Computed values

| Formula | Space group | Case | Method | Remark | Result | measured |
|---|---|---|---|---|---|---|
| Cu8Al3 | C2/m | (100) surface, 11.9 Å film | r2SCAN meta-GGA | - | surface energy 1.9 J/m² | - |
| Sr2Zn3SnGe4 | P-4m2 | neutral Zn-on-Ge antisite (site 1 of 3), 30-atom cell | DFT (PBEsol) | - | density of states within about 0.4 eV of the Fermi level 0.288 states/eV per atom | - |
| Na2CdSiSe3S | Cm | - | HSE06 hybrid DFT | - | energy of mixing from Na2CdSiSe4 and Na2CdSiS4 in the I-42m structure 0.835 meV/atom | - |
| Sc4BBrCl4 | C2/m | (010) face, slab thickness = 5.3 Å | HSEsol | - | work function 2.5 eV | - |
| C14 MgIr2 | - | (10-10) face, slab thickness = 4.5 Å | DFT (PBEsol) | - | density of states within about 0.2 eV of the Fermi level 0.751 states/eV per atom | - |
| Pd3Sn | R-3m | - | MACE-MPA-0 (machine-learned potential) | - | volume 17 Å³ per atom | Pd3Sn (Pm-3m): volume 15.61 Å³/atom (diffraction) |
| PtIn4 | P4/nbm | (101) surface, 6.4 Å film | WC | doubtful | density of states within about 0.2 eV of the Fermi level 0.504 states/eV per atom | - |
| Na2TaNbO6 | R3 | - | SCAN | - | calculated band gap 3.3 eV | - |
| CsRbK2Pt2Te4 | C2 | - | HSE06 hybrid DFT | - | bulk modulus 23 GPa | - |
| CsAlC2O6 | R-3 | - | revPBE0 | - | calculated widest gap near the Fermi level 7.344 eV; calculated gap between filled and empty levels 7.344 eV | - |
| Zr3TiIn3Se8 | R-3m | neutral vacant indium site, pure-element reservoirs, 30-atom supercell | DFT (PBEsol) | - | formation energy -0.4 eV | - |
| HfNbPd | P4/nmm | (100) face, slab thickness = 5.1 Å | r2SCAN+D3(BJ)-ATM+SOC | - | density of states within about 0.2 eV of the Fermi level 1.013 states/eV per atom | - |
| SrCu2Al3 | Cmcm | neutral vacant aluminum site (7-fold site), pure-element reservoirs, 24-atom supercell | r2SCAN+SOC | doubtful: it includes the strain energy of another functional's geometry | formation energy 1.9 eV | - |
| MgWRh6 | P4/mmm | vanadium atom occupying a tungsten lattice site, 1-in-4 replacement | r2SCAN+SOC | doubtful: it includes the strain energy of another functional's geometry | substitution energy -0.3 eV | - |
| CsRbH2Br2Cl2 | C2 | - | r2SCAN meta-GGA | doubtful | hole mass (harmonic mean over directions) 1.530 m_e | - |
| Ba3CaTe2Se2 | Cmmm | - | DFT (PBEsol) | - | volume 36 Å³ per atom | - |
| IrRh2In4 | - | thin (10-11)-oriented layer, ~8 Å thick, indexed on the ordered crystal's axes, outermost In replaced by Al | PBEsol+DMFT | - | calculated band gap 0.0 eV | - |
| Sr2Sc2O5 | C2/m | neutral O vacancy (3-fold site), 36-atom cell, from the pure elements | AM05 | doubtful: it includes the strain energy of another functional's geometry | formation energy 6.5 eV | - |
| Mn5Co2 | C2/c | - | r2SCAN meta-GGA | - | density of states within about 0.4 eV of the Fermi level 1.092 states/eV per atom; shear modulus (Hill average) 161.4 GPa; Young's modulus (Hill average) 412.2 GPa; Poisson's ratio (Hill average) 0.277; longitudinal speed of sound in a polycrystal 7.578 km/s; transverse speed of sound in a polycrystal 4.207 km/s | - |
| Co2Ni3Cu2 | I4mm | (100) face, slab thickness = 6.1 Å | SOGGA | doubtful: it includes the strain energy of another functional's geometry | surface energy 2.7 J/m² | - |
| YScSn | P4/nmm | - | SevenNet-0 (machine-learned potential) | - | volume 27 Å³ per atom | - |
| ordered Mg0.2Cd0.8O | I4/mmm | - | SevenNet-0 (machine-learned potential) | - | shear modulus (Hill average) 46.84 GPa; Young's modulus (Hill average) 125.9 GPa; elastic constant C11 202.2 GPa; elastic constant C12 97.03 GPa; elastic constant C13 105.5 GPa; elastic constant C33 189.6 GPa | - |
| LaNi8P2 | C2/m | neutral vacant nickel site (next to 9 Ni and 1 P), supercell size: 33 atoms | DFT (PBEsol) | - | density of states within about 0.4 eV of the Fermi level 0.762 states/eV per atom | - |
| CoPTe | P213 | (001) surface, 5.8 Å film | r2SCAN meta-GGA | - | surface energy 0.8 J/m² | - |